How well do first-principles methods describe RbZnF3 (Pm-3m)?

Lattice constant a
- calculated, LDA: 4.035 Å
- expt.: 4.11 Å (cubic perovskite, low-temperature phase)
- expt.: 4.122 Å